{"formula": "Hf4NiP (hafnium nickel phosphide)", "sg": "P4/mcc, tetragonal", "xc": "PBE", "lattice constant a [Å]": 6.414, "lattice constant c [Å]": 5.226}
{"formula": "ScInGa2O6 (scandium indium gallium oxide)", "sg": "R3, rhombohedral", "case": "at a pressure of 6 GPa", "xc": "PBEsol", "mean electron mass [m_e]": 0.30}
{"formula": "BN", "sg": "F-43m, cubic", "case": "ε_[110] = +2.4%, uniaxial", "xc": "PBE", "static permittivity": 7.1, "experiment": "unstrained BN (cubic, F-43m): static permittivity 7.1 (300 K, IR reflectivity)"}
{"formula": "ordered Hf0.5Zr0.5O2", "sg": "P-4m2, tetragonal", "case": "ε_[110] = +1.6%, uniaxial", "xc": "HSE06@PBE", "calculated smallest direct gap [eV]": 6.217}
{"formula": "LaAlO3 (lanthanum aluminum oxide)", "sg": "R3, rhombohedral", "xc": "SevenNet-0 (machine-learned potential)", "energy of formation [eV/atom]": -3.01, "experiment": "La2Al2O6 (R-3c): formation enthalpy -3588 kJ/mol (298 K)"}
{"formula": "SnSi5Ge6", "sg": "P-4m2", "xc": "GFN1-xTB (tight binding)", "remark": "doubtful: the gap is so narrow that the bands may be inverted", "hole mass (harmonic mean over directions) [m_e]": 0.160}
{"formula": "ordered W0.5Mo0.5Se0.25Te1.75", "sg": "Pm, monoclinic", "xc": "LDA", "calculated smallest direct gap [eV]": 0.829}
{"formula": "NaS (sodium sulfide)", "sg": "P-62m, hexagonal", "case": "at a pressure of 6 GPa", "xc": "r2SCAN", "volume [Å³/atom]": 19.2, "experiment": "NaS (R-3m) at ambient pressure: volume 26.23 Å³/atom (diffraction)"}
{"formula": "SiC", "sg": "P6_3/mmc, hexagonal", "case": "+2% strain along the [11-20] axis, no transverse cell relaxation", "xc": "LDA", "lowest optical phonon at the zone centre (negative if imaginary) [cm⁻¹]": 140.9}
{"formula": "GeSe", "case": "two-dimensional crystal, +3% equibiaxial in-plane strain", "xc": "RPBE", "ionization energy [eV]": 4.53}
{"formula": "MnNiF4 (manganese nickel fluoride)", "sg": "Cmmm, orthorhombic", "xc": "HSE06", "calculated band gap [eV]": 4.06}
{"formula": "Li2HfWO6 (lithium hafnium tungsten oxide)", "sg": "C2, monoclinic", "case": "ε_[001] = +0.8%, uniaxial", "xc": "PBE", "energy relative to the unstrained cell [meV/atom]": 0.100, "uniaxial stress, positive in tension [GPa]": 0.768}
{"formula": "ordered SrHf0.5Zr0.5O3", "sg": "I4/m, tetragonal", "case": "+0.8% (001) biaxial strain", "xc": "r2SCAN", "volume [Å³/atom]": 14.0}
{"formula": "Si2CGe", "sg": "P-4m2, tetragonal", "case": "-2% (001) biaxial strain", "xc": "PET-OMAD-S (machine-learned potential)", "remark": "without LO-TO splitting", "top optical phonon [cm-1]": 658}
{"formula": "Li2MnF6", "sg": "P-31m", "xc": "PBE", "calculated band gap [eV]": 2.27}
{"formula": "Pt2PdNiSi4 (platinum palladium nickel silicide)", "sg": "Pm, monoclinic", "case": "-1% (001) biaxial strain", "xc": "PET-OMat-S (machine-learned potential)", "volume [Å³/atom]": 14.3}